Simulation summary

Q: What does DFT (PBE) give for Li3ZnGaGe4 [P6_3mc]?
A: The volume is 18.0 Å³/atom.

Q: What does DFT (PBEsol) give for NiBi2 [Pbcm]?
A: The volume is 23.3 Å³/atom.

Q: What does r2SCAN meta-GGA give for Ti2FeCu3Ga2 [Pn-3m]?
A: The volume is 13.2 Å³/atom.

Q: What does optB86b-vdW give for α-SnSe [Pnma]?
A: The volume is 27.0 Å³/atom.
As measured, SnSe (Fm-3m) has a volume of 27.27 Å³/atom (diffraction).

Task: estimate the r2SCAN+U result for NaMn3O6 [C2/m].
Answer: volume 12.4 Å³/atom

Task: estimate the r2SCAN+rVV10 result for SbTeI [C2/m].
Answer: volume 35.7 Å³/atom
Experiment gives it a volume of 34.63 Å³/atom (diffraction).

Q: What does DFT (PBE) give for Ta2Ni2SiP [Pmc21]?
A: The volume is 13.3 Å³/atom.

Q: What does DFT (PBE) give for MgPt [Pm-3m]?
A: The volume is 15.9 Å³/atom.

Q: What does r2SCAN meta-GGA give for Ho3In2 [I4/mcm] (no spin)?
A: The volume is 27.9 Å³/atom.

Q: What does r2SCAN meta-GGA give for Rb2O2 [I4_1/amd]?
A: The volume is 27.9 Å³/atom.

Task: estimate the r2SCAN meta-GGA result for La2Th2O7 [P-4m2].
Answer: volume 16.4 Å³/atom

Q: What does DFT (PBE) give for K2VBr4 [Pbam]?
A: The volume is 32.5 Å³/atom.

Task: estimate the r2SCAN+U result for CdMnOF2 [Cc].
Answer: volume 13.2 Å³/atom

Q: What does r2SCAN meta-GGA give for Li2PdAs2 [P2_1/c]?
A: The volume is 17.1 Å³/atom.

Q: What does r2SCAN meta-GGA give for WOsB4 [Pmmn]?
A: The volume is 9.2 Å³/atom.

Q: What does DFT (PBE) give for ThCo2Si2 [I4/mmm]?
A: The volume is 15.7 Å³/atom.